compound  space group  case  functional  V/N [Å³ per atom]  lab value
ScCu₂Ga  No. 123  -  r2SCAN  15.1  ScCu2Ga (Fm-3m): volume 14.59 Å³/atom (diffraction)
SnPt2Se6  R-3  -  rev-vdW-DF2  23.1  -
Ca₁₀CuAg  No. 139  +2.4% biaxial strain in the (110) plane  PBEsol  35.3  -
rutile-type ZrO2  P42/mnm  +1% biaxial strain in the (001) plane  PET-MAD-S 1.6 (machine-learned potential)  13.0  unstrained ZrO2 (P21/c): volume 11.72 Å³/atom (diffraction)
AlB₃SbAs₃  No. 6  -  HSE06  16.8  -
TaNb₃C₂N₂  No. 156  -  PBEsol  11.0  -
TiIrRhSn  No. 119  -  HSE06  15.4  -
MgCdSnS₃  No. 156  -0.5% biaxial strain in the (11-20) plane  PET-OMat-S (machine-learned potential)  21.2  -
SrIr₂B₂N  No. 139  at 5 GPa  mBEEF  12.3  -
Mo₂ZrN  No. 65  -  PBEsol  14.4  -
Ag₂CuAl₃  No. 65  -  r2SCAN+rVV10  15.2  -
α-krypton difluoride  -  at 4 GPa  SevenNet-0+D3(BJ) (machine-learned potential)  15.6  -